Simulation summary

triclinic C16H14IN3S2 (space group P1), at a pressure of 3 GPa; HSE06+D3(BJ); calculated minimum direct band gap: 3.516 eV
cubic Sr3PbO4 (space group Pm-3m), lattice parameters set to Sr3CaO4 values; HSE06; calculated minimum direct band gap: 2.044 eV
Cs2PbF6 (space group Fm-3m); HSE06; calculated minimum direct band gap: 5.837 eV
delafossite YCuO2 (space group R-3m), +1% biaxial strain in the (0001) plane; HSE06; calculated minimum direct band gap: 4.047 eV; hole eff. mass (directional harmonic avg.): 2.608 m_0; strain energy per atom: 1.643 meV/atom; mean biaxial stress (tension positive): 2.017 GPa
tetragonal LaAgTiO4 (space group P4/nmm), at a pressure of 6 GPa; HSE06; calculated minimum direct band gap: 3.707 eV
triclinic C6H17BiN2O5 (space group P-1); r2SCAN+D3(BJ); calculated minimum direct band gap: 1.590 eV
trigonal Cd3BeSSe3 (space group P3m1); HSE06; calculated minimum direct band gap: 1.841 eV
trigonal CdZn2SeTe2 (space group P3m1); TPSSh; calculated minimum direct band gap: 0.906 eV
monoclinic SrO2 (space group C2/c), +2.25% shear, axes [010] and [001]; vdW-DF-cx; calculated minimum direct band gap: 3.138 eV
Cs2LiIrO6 (space group Fm-3m); PBEsol; calculated minimum direct band gap: 0.457 eV
cubic CaSiO3 perovskite; HSE06; calculated minimum direct band gap: 6.982 eV; isotropic shear modulus μ (Hill approximation): 169.8 GPa; E_Hill: 413.4 GPa; single-crystal elastic constant C11: 391.2 GPa; single-crystal elastic constant C12: 169.7 GPa; single-crystal elastic constant C44: 226.2 GPa
monoclinic In3GaTa4O16 (space group C2); HSEsol; calculated minimum direct band gap: 5.347 eV
monoclinic AuCl3 (space group P21/c), ε = -1.5% along [100], all other strain components zero; HSE06+D3; calculated minimum direct band gap: 2.701 eV; strain energy per atom: 0.528 meV/atom; tension-positive uniaxial stress: -0.230 GPa
monoclinic Ag2ZnSiSSe3 (space group Cm), under biaxial strain of +2.4% in the (001) plane, other dimensions fixed; r2SCAN; calculated minimum direct band gap: 1.139 eV
hexagonal Pb3Si3N8 (space group P-6), under biaxial strain of +1.6% in the (0001) plane, other dimensions fixed; GW (G0W0 from r2SCAN); calculated minimum direct band gap: 0.891 eV
PbFBr, free-standing 2D crystal; HSE06; calculated minimum direct band gap: 4.553 eV; average in-plane Young's modulus of the sheet: 48.50 N/m
tetragonal Ge3SnSe2Te2 (space group P4mm); r2SCAN; calculated minimum direct band gap: 0.499 eV
phenacite-type Ge3N4, under biaxial strain of +1% in the (11-20) plane; PBEsol; calculated minimum direct band gap: 2.029 eV
Cu2ZnSnS4 (space group I-4), at 8 GPa; r2SCAN0; calculated minimum direct band gap: 2.606 eV
tetragonal Zn5SeTe4 (space group I-4); HSE06; calculated minimum direct band gap: 2.138 eV; median optical transition energy: 5.535 eV
InSbSiTe4, free-standing 2D crystal; HSE06@PBE; calculated minimum direct band gap: 0.674 eV
monoclinic KAuPSe3 (space group C2/m), ε = +2.4% along [100], all other strain components zero; HSE06; calculated minimum direct band gap: 2.068 eV; strain energy per atom: 0.722 meV/atom; tension-positive uniaxial stress: 0.376 GPa [observed: unstrained KAuPSe3 (C2/m): band gap = 1.93 eV (powder, 295 K, diffuse reflectance absorption edge)]
cubic Zr4IrRh3As4 (space group P-43m); r2SCANh; calculated minimum direct band gap: 1.828 eV
rhombohedral Hf3Si3N8 (space group R3), under biaxial strain of +1.5% in the (0001) plane; HSE06@PBE; calculated minimum direct band gap: 4.018 eV